According to DFT (PBE), rhombohedral LuCo₃ [R3̄m] has an energy of formation of -0.2 eV/atom.
At the DFT-LDA level, post-perovskite CaIrO₃ shows a bulk modulus of 192 GPa. As measured, it has a bulk modulus of 180.2 GPa (powder, in situ x-ray diffraction under pressure).
According to optB86b-vdW, wurtzite BeO [P6₃mc] has a volume of 7 Å³/atom. In the lab, it shows a volume of 6.90 Å³/atom (diffraction).
According to r²SCAN0, tetragonal TlInTe₂ [I4/mcm] (at the r2SCAN+rVV10 geometry) has a calculated band gap of 1.7 eV. As measured, TlInTe2 (I4/mcm) has a band gap of 0.86 eV (indirect).
At the r²SCAN+rVV10 with independent particles and HSE06's gap level, β-GaS (at the r2SCAN+rVV10 geometry) shows an electronic permittivity of 6.17. Experimentally, it has an electronic permittivity of 5.3 (hexagonal, along c).
According to rVV10, cubic Ru₂VGe [Fm3̄m] has a spin moment of V of 0.94 μB.
According to PBE+D3, anatase TiO₂ (remark: the highest of several in any direction) has a LO phonon at Γ of 837 cm⁻¹.
At the mTASK level, monoclinic KSb₅S₈ [Pc] (at the r2SCAN+rVV10 geometry) shows a calculated least direct gap of 2.42 eV. When it is measured, the optical gap is 1.82 eV (crystalline).
At the DFT (PBE) level, orthorhombic MnGeO₃ [Pbca] shows a lattice constant a of 5.533 Å, a lattice constant b of 19.491 Å and a lattice constant c of 9.422 Å. As measured, it has a = 5.437, b = 19.245, c = 9.228 Å (diffraction, on the paper's own axes).
According to revPBE+D3, cubic CoSe₂ [Pa3̄] has a net moment of 0.3 μB/atom.
At the r²SCANh level, thenardite (Na₂SO₄) shows a volume of 12 Å³/atom. Measurements on Na2SO4 (Fddd) find a volume of 12.67 Å³/atom (diffraction).
According to PBE+D3, hexagonal Zr₅Ge₃ [P6₃/mcm] has a lattice constant a of 8.015 Å and a lattice constant c of 5.550 Å. Measurements on it find a = 7.99 Å.